Computed values

According to SevenNet-0 (machine-learned potential), PdPt2Sb2 (space group R-3m) has a cell volume per atom of 20 Å3/atom. At the PET-OMAD-S (machine-learned potential) level, GeF$_{2}$ (germanium difluoride) (space group No. 129) shows a cell volume per atom of 12 Å3/atom. As measured, GeF2 (P212121) has a volume of 16.73 Å³/atom (diffraction). According to r2SCAN, MgPb$_{2}$ZnSe$_{4}$ (space group No. 82) has a cell volume per atom of 31 Å3/atom. According to CHGNet 0.3.0 (machine-learned potential), A15 Mo$_{3}$Al (+0.75% biaxial strain in the (111) plane) has a cell volume per atom of 16 Å3/atom. At the MACE-MPA-0 (machine-learned potential) level, Mn2Mo2Cr3Ru (space group Pmmm) shows a cell volume per atom of 13 Å3/atom. At the PBEsol level, Ag$_{4}$AlGaB$_{2}$S$_{8}$ (space group No. 5) shows a cell volume per atom of 18 Å3/atom. According to r2SCAN-L, Mg$_{2}$RuCu (space group No. 123) (+1% biaxial strain in the (110) plane) has a cell volume per atom of 15 Å3/atom. At the WC level, MgGeZnSe3 (space group P3m1) (at 1.5 GPa) shows a cell volume per atom of 20 Å3/atom. According to HISS+SOC, La$_{2}$Pd$_{4}$P$_{3}$ (space group No. 119) has a cell volume per atom of 19 Å3/atom. At the PET-OMat-S (machine-learned potential) level, ordered In$_{0.75}$Ga$_{0.25}$Sb (space group No. 115) shows a cell volume per atom of 35 Å3/atom. According to r2SCAN, MoCo$_{3}$Si$_{4}$ (space group No. 146) (-1% biaxial strain in the (0001) plane) has a cell volume per atom of 12 Å3/atom. At the SevenNet-0 (machine-learned potential) level, Ca$_{2}$CdZnSe$_{4}$ (space group No. 38) shows a cell volume per atom of 31 Å3/atom.